Computed values

* CaAl2S4 (R-3m), +3% shear strain between [1-100] and [0001]: r²SCAN+D3(BJ) (remark: without LO-TO splitting) maximum zone-center phonon frequency (no LO-TO splitting) 599 cm^-1
* Ba2LaRuO6 (P-1), -0.5% biaxial strain in the (100) plane: r²SCAN (remark: not the ground state) mean atomic volume 15.6 Å³ per atom; vs measured: unstrained Ba2LaRuO6 (P-1): volume 15.59 Å³/atom (diffraction)
* hafnium diarsenide (P4/nmm, no. 129): OFR2 electronic DOS in a window of about ±0.2 eV centered on the Fermi energy 0.316 states/eV per atom
* In4GaAsP4 (R3m, no. 160): HSE06 computed min. direct gap 0.864 eV, hole effective mass (harmonic mean over directions) 0.182 m₀
* Hf4InGeN2 (P-6m2, no. 187): HSEsol mean atomic volume 15.6 Å³ per atom
* Sr4MgSe5 (R-3m, no. 166), keeping the Ca4MgSe5 lattice: HSE12 computed min. direct gap 3.729 eV
* AgAlGeSeS3 (P1): r²SCAN computed E_gap 2.21 eV
* Ag2InAlTe2Se2 (P1): r²SCAN50 computed E_gap 3.95 eV
* HgMoF6 (R-3m, no. 166): HISS computed E_gap 1.47 eV
* MgCdTe2 (R3m, no. 160), ε_[0001] = -3%, uniaxial: PET-OMAD-S (machine-learned potential) mean atomic volume 33.4 Å³ per atom
* YScAs (P4/nmm): PBEsol mean atomic volume 21.5 Å³ per atom
* Ba2ScBiO6 (R-3, no. 148), under biaxial strain of +2% in the (0001) plane: SevenNet-0 (machine-learned potential) (remark: without LO-TO splitting) maximum zone-center phonon frequency (no LO-TO splitting) 608 cm^-1